Computed values

PET-OMAD-S (machine-learned potential) predicts that HgZnSeTe in P3m1 has a lowest optical phonon frequency at Γ (imaginary shown as negative) of 27.45 cm^-1.
DFT (r2SCAN) predicts that Mo substituting for Nb in TaNbAsP in Pc (1 in 8) has an a-axis lattice constant of 4.787 Å, a lattice parameter b of 4.794 Å, a lattice parameter c of 6.248 Å, an average bond length at the dopant site (6 nearest neighbors) of 2.549 Å and a change in average atomic volume of -0.610 %.
DFT-PBE predicts that a 2D sheet of α-germanium selenide (N = 3 layers) has an ionization energy of 4.50 eV. Experiment gives GeSe (orthorhombic layered, Pnma) an ionisation energy of 5.48 eV (XPS).
DFT-PBEsol predicts that ZnCr2O2Se2 in Cm has a largest local spin magnetic moment μ_spin of 2.499 Bohr magnetons.
DFT-PBE gives Te substituting for I (4-fold site) in Na4BaS2I2 in P4/mmm (12.5% Te) a total magnetic moment per cell of 0.981 Bohr magnetons and a largest local spin magnetic moment μ_spin of 0.204 Bohr magnetons.
revPBE predicts that an AuYS2(11-20) slab in P3m1 (6.6 Å slab) has an ionization energy of 3.86 eV.
DFT-PBE gives As substituting for Si in Sn3Ge2Si in P3m1 (1 in 4) a near-Fermi-level density of states (DOS, window half-width ≈ 0.4 eV) of 0.198 states/eV per atom.
DFT-PBE gives Sc2O2Se in I4/mmm a bulk modulus B0 of 97 GPa.
DFT-PBE gives NaAgSc2Te2Se2 in P4/mmm a volume per atom of 24.3 Å³/atom.
r2SCAN+D3(BJ) gives a 2D sheet of Ga4SeS3 in Cm (1-layer) a cleaving energy of 0.27 J m-2.
PBE+D3(BJ) predicts that S substituting for Br in VBrCl in Cm (1 in 12) has an a-axis lattice constant of 6.022 Å, a lattice parameter b of 3.657 Å, a lattice parameter c of 5.994 Å, an average bond length at the dopant site (3 nearest neighbors) of 2.328 Å and a change in average atomic volume of -1.164 %.
DFT-PBE predicts that Pd4SiGe3 in I4mm has a ΔEf of -0.41 eV atom⁻¹.